Formula & Symmetry & System & Functional & Result \\
\hline
TlCo₃TeO₈ & R-3m & - & r2SCAN+rVV10 & formation enthalpy -1.2 eV/atom \\
CaPb(CO₃)₂ & R-3 & - & r2SCAN+rVV10 & theoretical bandgap 4.7 eV \\
KAlSi₃O₈ & C2 & - & r2SCAN0 & magnetic moment per atom 0.0 Bohr magnetons per atom \\
Ba₃Yb₂O₅Te & P4/mmm & - & DFT-r2SCAN & formation enthalpy -3.0 eV/atom \\
AgErS₂ & I4₁md & - & the Hubbard-I limit (on PBEsol, with multiplets scaled to measurement) & valence of the f ion in the Hubbard-I limit 3; energy cost of promoting an electron from the occupied bands into the f states within Hubbard-I 3.7 eV \\
Cu₄WSe₅ & I-4 & - & r2SCAN+rVV10 & incompressibility 12 GPa \\
Ba₂EuTaO₆ & R-3 & - & DFT-r2SCAN & crystal density 7.56 g/cm³; formation energy with respect to competing phases -59 meV/atom; cohesive energy Ec 6.39 eV/atom \\
CsInH₄ & I-42m & - & DFT-r2SCAN & theoretical Eg (direct) 5.23 eV \\
Cs₂PdSb₂ & Cmcm & - & DFT-PBE & cell volume per atom 41 Å3/atom \\
Sr6Y2Al4O15 & C2 & - & DFT-r2SCAN & theoretical bandgap 4.8 eV \\
Zn₂NBr & Pnma & - & DFT-PBE & cell volume per atom 19 Å3/atom \\
Mg₂Ni₃GaO₈ & R3m & double counting: following, kelvin: 600 & PBEsol+DMFT at 600 K & magnetic-ion share of the DMFT DOS at the gap edge where that share is smaller (0 if gapless or if a wide band sets the gap) 0.0 % \\